DFT results

Crystal, Symmetry, Case, Functional, Bulk modulus [GPa], measured
Ni₅ZnGa₂, "Pmm2, #25", -, r2SCAN meta-GGA, 189, -
Mg₄PdO₅, "C2/m, #12", -, DFT (PBE), 146, -
Hf₂Zr₂In, "I4/mmm, #139", -, r2SCAN meta-GGA, 97, -
lanthanum sulfobromide, "P2₁/c, #14", -, r2SCAN meta-GGA, 37, -
NiZnSb, "P4/nmm, #129", non-spin-polarized, r2SCAN meta-GGA, 103, -
Ba₂RhIr₂B₂, "C2/m, #12", -, r2SCAN meta-GGA, 127, -
dicesium plutonyl tetrachloride, "C2/m, #12", -, r2SCAN+rVV10, 18, -
Co₁₁VO₁₆, "R3̄m, #166", -, r2SCAN+U, 205, -
VCoP, "Pnma, #62", non-spin-polarized, DFT (PBE), 237, -
ReO₂Cl₂, "C2/m, #12", -, r2SCAN+rVV10, 33, -
Ba2PdO2F2, I4/mmm, -, r2SCAN meta-GGA, 90, -
K₂BiAs, "P2₁2₁2₁, #19", -, r2SCAN+rVV10, 18, -
cubic perovskite lanthanum aluminum oxide, -, -, r2SCAN meta-GGA, 212, LaAlO3 (R-3c): bulk modulus = 190 GPa
TaAuZn, "P6₃/mmc, #194", -, r2SCAN meta-GGA, 183, -
KAu₃Tl₂As₂, "R3̄m, #166", -, r2SCAN+rVV10, 36, -
TiNiAs, "P6̄2m, #189", non-spin-polarized, r2SCAN meta-GGA, 172, -
HfTaGaC, "R3m, #160", -, r2SCAN meta-GGA, 176, -
ScTiSiP, Pmmn, -, r2SCAN meta-GGA, 120, -
Ti₂AlB₂, "Cmmm, #65", -, r2SCAN meta-GGA, 178, -
Hf₃Ni₄Si₄, "Immm, #71", -, r2SCAN meta-GGA, 189, -
LiV₂F₆, "P4₂/mnm, #136", -, DFT (PBE), 80, -
LaPtSi, "I4₁md, #109", -, r2SCAN meta-GGA, 115, -
Ba₂BeBiN, "P2₁/m, #11", -, r2SCAN+rVV10, 23, -
NiPd₃S₄, "P4₂/m, #84", -, r2SCAN meta-GGA, 126, -